DFT results

Calculations on C₁₇H₂₂B₁₀ (No. 2) (under 4 GPa) with r2SCAN+D4 (remark: doubtful: the cell isn't fully relaxed) yield a hole effective mass m_h* harmonically averaged over directions of 2.697 m₀.

With r2SCAN+rVV10, we obtain for Sn₄S₃Se (No. 38) (under 3 GPa) (remark: doubtful: the gap is so narrow that the bands may be crossed or inverted) a computed VBM–CBM gap of 0.05 eV. In experiments on SnS0.75Se0.25 (alloy, orthorhombic, Pnma), the smallest direct gap is 1.2 eV (film, UV-Vis transmission).

Calculations on Ca₃CoC₄ (No. 12) with r2SCAN+rVV10 yield an average DOS within approximately ±0.2 eV of the Fermi level of 0.301 states/eV per atom.

Calculations on BaCaTi₂O₆ (No. 38) with PBEsol yield an electron effective mass m* of 0.67 m₀.

Calculations on Fe₃Si₂ (No. 166) with SevenNet-l3i5 (machine-learned potential) yield a ΔE_f of -0.38 eV atom⁻¹.

Calculations on C5H8S3 (C2/c) with rVV10 (remark: without LO-TO splitting) yield an ω_max(Γ) of 3033 1/cm.

With LDA, we obtain for WPt₃ (No. 123) (remark: doubtful: it includes the strain energy of another functional's geometry) a ΔE_f of -0.25 eV atom⁻¹.

Calculations on Ba5Sr3Ca2Zn2 (Imm2) with r2SCAN yield an average DOS within approximately ±0.4 eV of the Fermi level of 1.194 states/eV per atom.

Calculations on Ti₄S₂Se₅Te (No. 156) (cell parameters taken from Zr₄S₂Se₅Te) with optPBE-vdW yield a computed VBM–CBM gap of 0.00 eV.

With r2SCAN, we obtain for Sn3SeTe2 (I4/mmm) (at 3 GPa) a cell volume per atom of 29.0 A^3/atom.

With PBEsol, we obtain for Hf₂In₂C (No. 166) a bulk modulus B of 113 GPa.

Calculations on Tl₂GeClBr₅ (No. 107) with PET-OMat-S (machine-learned potential) yield a cell volume per atom of 32.1 A^3/atom.

With SevenNet-0 (machine-learned potential), we obtain for Fe5Ga2Si (I4/mmm) (+1.5% biaxial strain in the (001) plane) a cell volume per atom of 11.8 A^3/atom.

With r2SCAN+SOC, we obtain for W₂Nb (No. 63) an average DOS within approximately ±0.2 eV of the Fermi level of 0.404 states/eV per atom.

Calculations on C₆H₆N₂OSe₂ (No. 4) with r2SCAN+D3(BJ) yield a ρ of 2.373 g/cm³, a mean nearest-neighbour distance of 1.254 Å, a unit-cell parameter a of 9.183 Å, a unit cell dimension b of 4.614 Å, a c of 10.14 Å and an angle between the a and c axes of the conventional cell of 114.2 degrees.

Calculations on MgBe₃SeTe₃ (No. 160) with GW (G₀W₀@r2SCAN) yield a computed VBM–CBM gap of 3.18 eV.

Calculations on TiNb₁₅ (No. 221) with PBEsol yield a bulk modulus B of 177 GPa.

Calculations on Ge2ZrF8 (C2/m) (+1% uniaxial strain along [010], other dimensions held) with r2SCAN+rVV10 (remark: doubtful) yield a hole effective mass m_h* harmonically averaged over directions of 1.575 m₀.

Calculations on HfPt₂NiGe₂ (No. 115) with MACE-MPA-0 (machine-learned potential) yield a ΔE_f of -0.49 eV atom⁻¹.

With r2SCAN, we obtain for Cu₇Cd (No. 225) (cell parameters taken from Cu₇In) an average DOS within approximately ±0.2 eV of the Fermi level of 0.302 states/eV per atom.

Calculations on Ag₅Pd₃Al (No. 44) (biaxially strained by +2.4% in the (010) plane) with EAM (force field) yield a cell volume per atom of 16.5 A^3/atom.

Calculations on C₄N₅S₃ (No. 2) (under 4 GPa) with HSE06+D3(BJ) yield a cell volume per atom of 11.6 A^3/atom. In experiments on C4N5S3 (P-1) at ambient pressure, the volume is 13.91 Å³/atom (293 K, diffraction).

Calculations on C₈H₉NSe (No. 2) with HSEsol yield an electron effective mass m* of 1.41 m₀.

With PBEsol, we obtain for FeIr₃ (No. 221) an average DOS within approximately ±0.4 eV of the Fermi level of 1.103 states/eV per atom, a highest spin moment of any atom of 2.239 μ_B and a M_orb for the most magnetic atomic species of 0.106 μ_B.

Calculations on Ti₂I₅Br (No. 38) (+3% (001) biaxial strain, out-of-plane dimension fixed) with HSE06+D3 (remark: doubtful: two programs disagree under rev-vdW-DF2) yield a strain-induced change in total energy of 5.915 meV/atom.

With r2SCAN, we obtain for Mg₂Hg₃S₄Se (No. 44) a hole effective mass m_h* harmonically averaged over directions of 0.313 m₀.

With r2SCAN+rVV10, we obtain for SnIn2Se4 (R3m) (R3m order with 10% unlike pairs) a cell volume per atom of 25.8 A^3/atom.

Calculations on HfSnPt₂S₈ (No. 10) with r2SCAN+D3(BJ) (remark: doubtful) yield a hole effective mass m_h* harmonically averaged over directions of 1.122 m₀.

With HSE06, we obtain for Mg₂MnSe₃ (No. 44) a magnetic moment of 0.83 Bohr magnetons per atom.

With MACE-MPA-0 (machine-learned potential), we obtain for Fe₂Si (No. 164) (biaxially strained by +1% in the (0001) plane) a cell volume per atom of 11.1 A^3/atom.

Calculations on Zr₄PtCu (No. 97) with r2SCAN yield a cell volume per atom of 19.7 A^3/atom.

Calculations on Pb₂ZnGe₂O₇ (No. 113) (cell parameters taken from Ca₂ZnGe₂O₇) with r2SCAN yield a mean nearest-neighbour distance of 1.836 Å and an avg. NN distance at the Pb site (8 neighbors) of 2.646 Å.